Simulation summary

Within PET-OMat-S (machine-learned potential), Ti2V2Si3Ge in Fmm2, orthorhombic is found to have a volume of 14.4 Å³ per atom.

Be2AlNi3 in P-3m1, trigonal was studied in SevenNet-0 (machine-learned potential), where its volume equals 10.0 Å³ per atom.

Pb5Se3Te2 in C2/m was studied in PBEsol, where its volume equals 30.3 Å³ per atom.

Ca3Si5Ge in R3, rhombohedral was studied in PBE, where its volume equals 22.0 Å³ per atom.

CaAsP2 in C2/m was studied in optB88-vdW, where its volume equals 21.6 Å³ per atom.

Within PET-OMAD-S (machine-learned potential), zinc-blende CuCl is found to have a volume of 18.5 Å³ per atom. As measured, CuCl (F-43m) has a volume of 19.90 Å³/atom (diffraction).

LaYAl2O6 in R32, rhombohedral was studied in LDA, where its volume equals 10.2 Å³ per atom.

Within SevenNet-0 (machine-learned potential), Sn2SeS in P4/mmm is found to have a volume of 26.4 Å³ per atom.

MgZn2S2Se in P3m1, trigonal was studied in PBEsol, where its volume equals 21.4 Å³ per atom.

Within PBEsol, A15 Nb3Pb in Pm-3n is found to have a volume of 18.6 Å³ per atom. Measurements on Nb3Pb (Pm-3n) find a volume of 18.96 Å³/atom (diffraction).

ordered MgSe0.75S0.25 in Pm-3m, cubic was studied in r²SCAN+D3(BJ)-ATM, where its volume equals 19.5 Å³ per atom.

Within MACE-MPA-0 (machine-learned potential), MgBe2B2O6 in Pnnm is found to have a volume of 7.9 Å³ per atom.